Computed values

Crystal	Space group	Case	Method	Remark	Magnetic moment per atom [Bohr magnetons per atom]	expt.
CuP2VSe6	C2	-	LDA	-	0.20	-
LaNdH6	R-3m	(0001) in-plane biaxial strain of +1.5%	LDA	-	0.39	-
C14 Laves phase NbFe2	-	-	PBEsol	doubtful	0.14	-
Mn2FeTe3	R-3c	+3% biaxial strain in the (0001) plane	PBE	-	1.55	-
Co2Ti2SiGe	P-6m2	on the lattice of Co2Ni2SiGe	LDA	-	0.00	-
AgFeInF6	P321	-	PBE+U	-	0.44	-
Na5VO4	Pmmn	-	r2SCAN	-	0.20	-
Fe6CoNi	Amm2	-	PW91	-	2.20	-
MnRhPdSn	F-43m	pressurized to 15 GPa	LAK	-	1.09	-
Mn3S2Te	P3m1	at the lattice parameters of Cd3S2Te	optB86b-vdW	-	2.49	-
Nb3VSe4Te4	P3m1	(10-10) in-plane biaxial strain of +3%	PBE	-	0.07	-
Mn2HgSn	Pmmm	-	LDA	-	0.00	-
GdTaO4	P2/c	-	PBE+U	-	1.17	GdTaO4 (C2/c): saturation moment per atom 1.147 μB (powder, saturating magnetisation at 2 K and 9 T)
CoPtNi6	P4/mmm	-	PBE	-	0.75	-
Ni2SeO	P4/mmm	at 2.5 GPa	PBEsol	doubtful	0.00	-
Mn4Se3Te	Pmm2	-3.6% uniaxial strain along [100]	r2SCANh	-	0.00	-